| Formula | Space group | System | Theory | Remark | Result | measured |
|---|---|---|---|---|---|---|
| tetradymite-type Sb2SeTe2 | R-3m | -1% biaxial strain in the (11-20) plane | r2SCAN+D4 | doubtful: the gap is so narrow that the bands may be crossed or inverted | calculated direct band gap 0.075 eV | unstrained Sb2SeTe2 (R-3m): band gap = 0.34 eV (296 K, optical transmission) |
| orthorhombic CrRuP | Pnma | +2.4% biaxial strain in the (001) plane, other dimensions held | SevenNet-l3i5 (machine-learned potential) | - | E(ε) − E(0) 13.50 meV atom⁻¹; average in-plane stress (tensile positive) 6.442 GPa | - |
| monoclinic Cr3NiP4 | Cm | - | DFT-PBEsol | - | formation enthalpy -0.6 eV/atom | - |
| tetragonal LiTiPb2O6 | I4/m | - | DFT-PBEsol | - | formation enthalpy -1.6 eV/atom | - |
| trigonal InSiS3 | P-31m | +1% uniaxial strain along [1-100] | HSE06+D3 | - | calculated direct band gap 2.965 eV; E(ε) − E(0) 0.705 meV atom⁻¹; axial stress under uniaxial loading (tensile positive) 1.078 GPa | - |
| GaBP2 | P3m1 | - | M08-HX | - | calculated bandgap energy 3.0 eV | - |
| monoclinic SrLi2Y3S6 | C2/m | - | DFT-HSE06 | - | elastic-constant Debye temperature TD 377.0 K | - |
| CaIn2SiO6 | Cc | -3.6% biaxial strain in the (001) plane | DFT-r2SCAN | doubtful | orientationally averaged effective hole mass (harmonic average) 2.027 m0 | - |
| monoclinic Na5NpO6 | C2/m | +2.25% biaxial strain in the (100) plane | DFT-r2SCAN | without LO-TO splitting | top zone-centre optical mode 677 cm^-1 | - |
| Ti2NiF9 | P-3m1 | - | HSE12 | - | calculated bandgap energy 0.0 eV | - |
| orthorhombic Ti3Mo5 | Pbam | - | DFT-PBEsol | - | electronic density of states near the Fermi level (within about 0.4 eV) 0.923 states/eV per atom; total-energy difference E − E_Cmmm 47.33 meV atom⁻¹ | - |
| trigonal Sn6SSe3Te2 | P3m1 | - | PET-OMAD-S (machine-learned potential) | - | frequency of the lowest Γ-point optical mode (negative values denote imaginary frequencies) 26.56 cm^-1 | - |
| trigonal BaRhO6I | P312 | at 10 GPa | r2SCAN+rVV10 | doubtful | orientationally averaged effective hole mass (harmonic average) 3.699 m0 | - |
| tetragonal BeRuSi | I4mm | - | PBEsol+DMFT | - | calculated bandgap energy 0.0 eV | - |
| TiIrSi | Pnma | at 15 GPa | PBEsol+DMFT | - | largest long-lived d-shell local moment in the paramagnetic state 0.166 μ_B; largest instantaneous d-shell magnetic moment 1.604 μ_B; quasiparticle mass renormalisation 1.130 | - |
| tetragonal RbSiO | I4/mmm | - | DFT-r2SCAN | - | V/N 26 Å³ per atom | - |
| tetragonal Nb8Re | I4/mmm | at 12 GPa | DFT-r2SCAN | - | V/N 17 Å³ per atom | - |
| monoclinic Ba3Al2GeSi | C2/m | - | DFT-PBEsol | - | formation enthalpy -0.4 eV/atom | - |
| MgZn5O6 | C222 | - | DFT-PBEsol | - | V/N 12 Å³ per atom | - |
| triclinic HfTa2AlC4 | P1 | P1 order with 58% unlike pairs | DFT-r2SCAN | - | formation enthalpy -0.6 eV/atom | - |
| CaCo3CuB | P6/mmm | +1.5% biaxial strain in the (0001) plane | DFT (LDA) | - | net magnetic moment μ 0.4 μ_B/atom | - |
| orthorhombic ordered HfSn0.5Ge0.5O4 | Immm | - | DFT-r2SCAN | - | lattice parameter a 6.245 Å; lattice constant b 6.647 Å; unit-cell parameter c 6.697 Å; D_calc 8.080 g/cm^3; average nearest-neighbor distance 1.970 Å | - |
| trigonal LaAgSeSO8 | P3m1 | -2.4% biaxial strain in the (0001) plane | DFT-HSE06 | - | lattice parameter a 5.246 Å; unit-cell parameter c 7.857 Å; D_calc 4.308 g/cm^3; average nearest-neighbor distance 1.707 Å; shortest S–neighbor distance in the first coordination shell 1.463 Å; distance from S to its farthest first-shell neighbor 1.483 Å | - |
| trigonal Cd3Hg2ZnSe6 | P3m1 | - | MACE-MPA-0 (machine-learned potential) | - | V/N 29 Å³ per atom | - |
| triclinic C4H10Se | P1 | - | DD-PBE0 | - | calculated bandgap energy 6.3 eV | - |
| tetragonal Nb3CuFe2 | P4/mmm | - | DFT (LDA) | - | electronic density of states near the Fermi level (within about 0.2 eV) 0.987 states/eV per atom; near-EF spin polarization 36.65 %; maximum site-projected spin moment 1.196 μ_B | - |
| Mn3Co2 | C2/c | - | DFT-PBEsol | - | compression modulus 309 GPa | - |
| cubic Hf2Co6B | Fm-3m | - | DFT-r2SCAN | - | formation enthalpy -0.3 eV/atom | - |
| ScNb4Fe5 | P4/mmm | - | WC | - | V/N 14 Å³ per atom | - |
| CuAl2-type In2Cu | - | - | AM05 | - | electronic density of states near the Fermi level (within about 0.4 eV) 0.371 states/eV per atom | - |
| monoclinic ordered Zr2FePtSb0.5As1.5 | C2 | -3% biaxial strain in the (100) plane | PET-MAD-S 1.6 (machine-learned potential) | - | V/N 18 Å³ per atom | - |
| orthorhombic ordered Y3RhAl2.5In0.5Ge2 | Amm2 | - | rev-vdW-DF2 | - | electronic density of states near the Fermi level (within about 0.4 eV) 0.306 states/eV per atom | - |